Compound	Symmetry	Method	Remark	Result	measured
PuGa3	P63/mmc	DFT (r2SCAN)	-	highest magnetic moment on any atom 5.00 μ_B; magnetisation μ_0M 0.00 T; magnitude of the spin polarisation P at the Fermi energy 0.00 %; energy change from FM to the most stable non-FM ordering -63 meV per magnetic atom	-
Sc4Ta2C5	No. 1	DFT (r2SCAN)	the magnetic order is undecided	highest magnetic moment on any atom 0.03 μ_B; magnetisation μ_0M 0.04 T; magnitude of the spin polarisation P at the Fermi energy 60 %	-
Pa2CuAu3	No. 44	DFT (r2SCAN)	-	highest magnetic moment on any atom 0.83 μ_B; magnetisation μ_0M 0.00 T; magnitude of the spin polarisation P at the Fermi energy 0.00 %; energy change from FM to the most stable non-FM ordering -6 meV per magnetic atom	-
CeGdSb2	R-3m	DFT (r2SCAN)	the magnetic order is undecided	highest magnetic moment on any atom 7.08 μ_B; magnetisation μ_0M 0.00 T; magnitude of the spin polarisation P at the Fermi energy 0.00 %; energy change from FM to the most stable non-FM ordering -5 meV per magnetic atom	-
Mn2CoSn	No. 44	DFT (r2SCAN)	-	highest magnetic moment on any atom 3.71 μ_B; magnetisation μ_0M 0.00 T; magnitude of the spin polarisation P at the Fermi energy 0.00 %	Mn2CoSn (F-43m): saturation moment per atom = 0.745 μB (polycrystal, 5 K, SQUID)
W4Si8O27	No. 75	DFT (r2SCAN)	the magnetic order is undecided	highest magnetic moment on any atom 0.40 μ_B; magnetisation μ_0M 0.04 T; energy change from FM to the most stable non-FM ordering 0.0 meV per magnetic atom	-
CoIr2	No. 194	DFT (r2SCAN)	-	highest magnetic moment on any atom 2.15 μ_B; magnetisation μ_0M 0.00 T; magnitude of the spin polarisation P at the Fermi energy 0.00 %; energy change from FM to the most stable non-FM ordering -14 meV per magnetic atom	-
Sc3IrMo4O16	No. 71	r²SCAN+U	-	highest magnetic moment on any atom 0.59 μ_B; magnetisation μ_0M 0.00 T; energy change from FM to the most stable non-FM ordering -6.9 meV per magnetic atom	-